Computed values

compound; symmetry; case; experiment; method; V/N [Å³ per atom]
C15 Au2Pb; -; biaxial ε∥ = -1%, (001) plane; unstrained Au2Pb (Fd-3m): volume = 20.75 Å³/atom (diffraction); EAM (force field); 21.0
Hf2ZrTiO8; C2/m; -1.5% biaxial strain in the (001) plane; -; DFT (PBE); 12.1
InB7N8; Amm2; -; -; PBE+D3(BJ); 10.0
HgS; P63mc; -; HgS (F-43m): volume = 25.05 Å³/atom (diffraction); r2SCAN meta-GGA; 26.1
WS2; Pa-3; at 3 GPa; WS2 (R3m) at ambient pressure: volume = 17.74 Å³/atom (diffraction); vdW-DF; 17.6
tetragonal LaC2; -; uniaxial strain ∥ [001]: +0.8%; unstrained LaC2 (I4/mmm): volume = 16.95 Å³/atom (diffraction); DFT (PBEsol); 16.6
Na5Cl4Br; R-3m; -; -; PET-OMat-S (machine-learned potential); 24.0
PbCO4; I41md; -; -; MACE-MPA-0 (machine-learned potential); 17.9